Computed values

At the DFT (r2SCAN) level, cubic Fe4 Nb1 Ni1 (#216) shows an average net Bader charge per Nb atom of 1.13 e, an average net Bader charge per Fe atom of -0.21 e and an average net Bader charge per Ni atom of -0.27 e.

According to DFT (r2SCAN), cubic Ag1 Mg1 Ni4 (#216) has a Ni local moment of 0.48 μB.

At the DFT (r2SCAN) level, orthorhombic Co1 Cu1 Ga4 Sc2 (#38) shows a Fermi-level density of states of 0.39 per eV per atom.

According to DFT (r2SCAN), monoclinic Au3 La4 Ru1 (#6) has a Vzz(Ru) of -7.76 ×10²¹ V/m², an electric field gradient asymmetry η at the ruthenium nucleus of 0.64, an abs(CQ) for Ru of 86.3 MHz and a frequency of the uppermost Ru NQR line of 24.2 MHz.

According to DFT (r2SCAN), rhombohedral Cu3 Ni1 (#166) has a number of electrons in occupied 3d states per Ni atom of 8.9, a barycentre of the filled part of the Ni 3d band referenced to the Fermi energy of -1.73 eV, a number of electrons in occupied 3d states per Cu atom of 9.8 and a barycentre of the filled part of the Cu 3d band referenced to the Fermi energy of -3.04 eV.

According to DFT (r2SCAN), tetragonal Eu1 Ni2 P2 (#139) has a modulus of rigidity of 78.6 GPa, an elastic modulus (E) of 192 GPa, a lateral contraction ratio ν of 0.22, a crystallographic density Dx of 7.52 g/cm^3, an incompressibility K of 114 GPa and a universal anisotropy factor AU of 0.43. Experiment gives it a density of 7.49 g/cm³ (ThCr2Si2 type, X-ray density, X-ray diffraction) and a bulk modulus of 103 GPa (single crystal, single-crystal XRD in diamond anvil cell).

At the DFT (r2SCAN) level, hexagonal Ni4 Pt1 Ti1 (#191) shows a Vzz(Ti) of -2.14 ×10²¹ V/m², an electric field gradient asymmetry η at the titanium nucleus of 0.00, an abs(CQ) for Ti of 12.8 MHz, a frequency of the uppermost Ti NQR line of 2.74 MHz, a Vzz(Ni) of -1.81 ×10²¹ V/m² and an electric field gradient asymmetry η at the nickel nucleus of 0.00.

At the r2SCAN+U+rVV10 level, monoclinic Cl7 K1 Mo2 O2 (#15) shows a V/N of 24.9 Å³ per atom.

According to r2SCAN+rVV10, tetragonal As1 Bi5 Ca8 (#82) has a stiffness matrix element C11 of 79.0 GPa, a stiffness matrix element C12 of 18.8 GPa, a stiffness matrix element C13 of 23.6 GPa, a stiffness matrix element C33 of 70.0 GPa, a stiffness matrix element C44 of 12.2 GPa and a stiffness matrix element C66 of 18.1 GPa.

At the DFT (r2SCAN) level, trigonal Ru1 Sr2 Zn6 (#164) shows a ρ × λ (worst axis) of 21.2 ×10⁻¹⁶ Ω m².

According to r2SCAN+rVV10, orthorhombic Br1 Se2 U1 (#63) has a U 6d PDOS at EF (states/eV/U atom) of 0.062, a U 5f PDOS at EF (states/eV/U atom) of 0.89, a Se 4p PDOS at EF (states/eV/Se atom) of 0.21 and a Br 4p PDOS at EF (states/eV/Br atom) of 0.041.

At the DFT (r2SCAN) level, orthorhombic Ga2 Ni5 Zn1 (#65) shows a stiffness matrix element C44 of 108 GPa, a stiffness matrix element C55 of 122 GPa and a stiffness matrix element C66 of 124 GPa.

According to DFT (r2SCAN), NdPd2As2 (I4/mmm) has a L* of 75, a CIE 1976 a* coordinate of 2, a b* value of 3 and a C*ab of 4.

At the DFT (r2SCAN) level, TaPt12Al3 (P4/mmm) shows a Pt–Al nearest-neighbor distance of 2.68 Å, a closest Pt–Pt contact distance of 2.75 Å and a Ta–Pt nearest-neighbor distance of 2.77 Å.

At the DFT (r2SCAN) level, NiCo2IrSe8 (P2/m) shows a net spin moment of 0.10 μB per atom.

At the r2SCAN+U+rVV10 level, monoclinic Cl6 Rb1 Sr1 Ti1 (#9) shows a number of electrons in occupied 4p states per Rb atom of 6.0, a Rb 4p-band center vs. VBM (occupied states) of -9.96 eV, a number of electrons in occupied 3d states per Ti atom of 2.4, a Ti 3d-band center vs. VBM (occupied states) of -2.62 eV, a number of electrons in occupied 3p states per Cl atom of 5.6 and a Cl 3p-band center vs. VBM (occupied states) of -3.09 eV.